{"compound": "delta′-LiAl3", "method": "LDA", "unit-cell edge length a [Å]": 3.964, "experiment": "a = 4.01 Å (δ' (L12))"}
{"compound": "spinel ZnFe2O4", "method": "PBE+D3", "unit-cell edge length a [Å]": 8.445, "experiment": "a = 8.44 Å (spinel, 298 K, furnace reacted at 800 C, slightly off stoichiometry, about 5% unreacted oxides, powder X-ray diffraction)"}
{"compound": "1T-SnSe2", "space_group": "No. 164", "method": "PBE", "unit-cell edge length a [Å]": 3.872, "length of lattice vector c [Å]": 7.015, "experiment": "a = 3.811, c = 6.141 Å (diffraction)"}
{"compound": "rocksalt ZrN", "space_group": "No. 225", "method": "B3LYP", "unit-cell edge length a [Å]": 4.609, "experiment": "a = 4.585 Å (rocksalt, diffraction)"}